Computed values

Calculations on Cu2ScPS2 [I4/mmm, no. 139] with PBE yield a heat of formation of -0.55 eV/atom.
With PET-OMAD-S (machine-learned potential), we obtain for MoWS4 [P-6m2, no. 187] (remark: doubtful: it includes the strain energy of another functional's geometry) a heat of formation of -0.94 eV/atom.
Calculations on Ca3CTe [Pm-3m, no. 221] with PET-MAD-S 1.6 (machine-learned potential) yield a bulk modulus of 53 GPa.
Calculations on MgSiAs2O8 [Amm2, no. 38] (uniaxial strain ε = +1% along [010]) with PBEsol (remark: doubtful) yield a hole conductivity effective mass (directional harmonic mean) of 2.781 m_0.
With PBE+D3(BJ), we obtain for iodine (I) [Fmmm, no. 69] (under 2 GPa pressure) a crystallographic density Dx of 5.798 g/cm³, a mean nearest-neighbor separation of 3.150 Å and an I-site bond length averaged over the 3 nearest neighbours of 3.150 Å. Experimentally, I (I2 molecular solid, Cmce) at ambient pressure has a density of 4.93 g/cm³ (298 K).
With HSE06, we obtain for SnOS [P2_13, no. 198] a computed lowest direct bandgap of 0.878 eV.
Calculations on Mg3ZnO4 [Pm-3m] (+3.6% shear strain between [001] and [110]) with PBE+D3(BJ) yield a computed lowest direct bandgap of 3.208 eV.
Calculations on Ni3Co3Fe2 [R-3m, no. 166] with RPBE yield a D(E) averaged from about 0.2 eV below to about 0.2 eV above EF of 1.356 states/eV per atom, a spin polarization near EF of -77.04 % and a highest spin moment of any atom of 2.658 μB.
Calculations on NbLiS2 [P-6m2, no. 187] with PBE yield a D(E) averaged from about 0.4 eV below to about 0.4 eV above EF of 0.327 states/eV per atom.
With PBE, we obtain for VTaO5 [I4mm, no. 107] a cell volume per atom of 17.2 A^3/atom. Experimentally, VTaO5 (Pnma) has a volume of 16.19 Å³/atom (diffraction).
With rigid-ion Morse (force field), we obtain for Zn3MgO4 [Pm, no. 6] (biaxial ε∥ = +0.75%, (010) plane) a cell volume per atom of 11.9 A^3/atom.
Calculations on NaAuTe [P63/mmc] (-0.5% uniaxial strain along [0001]) with vdW-DF yield an E_strained − E_unstrained of 0.051 meV per atom and a stress along the uniaxial loading direction (positive for tension) of -0.105 GPa.
Calculations on Ga2PSb [R3m, no. 160] (biaxial ε∥ = -1%, (0001) plane) with PBEsol yield a cell volume per atom of 23.8 A^3/atom.
With PBEsol, we obtain for Ti3NbO8 [P6_3mc, no. 186] an energy relative to the C2/m phase of 72.15 meV per atom.
Calculations on TiSi3O8 [I-42d, no. 122] (I-4-type ordering) with RPBE (remark: doubtful: it includes the strain energy of another functional's geometry) yield a heat of formation of -2.56 eV/atom.
With PET-OMat-S (machine-learned potential), we obtain for Ni2GeSi [P21] (-1% biaxial strain in the (001) plane) a cell volume per atom of 12.3 A^3/atom.
Calculations on ZnPtZr4 [C2/m, no. 12] (biaxial ε∥ = -1%, (001) plane) with PBEsol yield a D(E) averaged from about 0.2 eV below to about 0.2 eV above EF of 0.684 states/eV per atom, an E_strained − E_unstrained of 2.606 meV per atom and an average in-plane stress (tensile positive) of -2.114 GPa.
With PBE, we obtain for ScYbSi2 [Amm2, no. 38] (biaxial ε∥ = -0.75%, (100) plane) a distance from silicon to the furthest atom in its first coordination sphere of 2.425 Å and a relative change in the (100) interplanar spacing of 0.363 %.
Calculations on AlB4N3As2 [Cm, no. 8] (under 1 GPa pressure) with r2SCAN+D3(BJ) yield a distance from boron to the furthest atom in its first coordination sphere of 1.517 Å and a ΔV/V0 of -3.233 %.
With rev-vdW-DF2, we obtain for MoWSTe3 [P3m1, no. 156] (uniaxial strain ε = -1% along [11-20]) a computed band gap Eg of 0.44 eV.
With PBEsol, we obtain for beta-silicon nitride (biaxial ε∥ = +1.6%, (11-20) plane) (remark: without LO-TO splitting) a top zone-centre optical mode of 1015 cm^-1. In experiments on unstrained Si3N4 (P63/m), the highest zone-centre phonon is 1047 cm⁻¹ (Raman).
Calculations on In6GaAlN8 [Pm] (-1.5% biaxial strain in the (001) plane) with GFN1-xTB (tight binding) yield a cell volume per atom of 15.8 A^3/atom.
Calculations on silver cobalt oxide (AgCoO2) [R-3m, no. 166] (uniaxial strain ε = +1.5% along [0001]) with CHGNet 0.3.0+D3(BJ) (machine-learned potential) yield a cell volume per atom of 11.1 A^3/atom.
Calculations on LiNbO2 [P63/mmc] with LDA yield a computed lowest direct bandgap of 1.649 eV.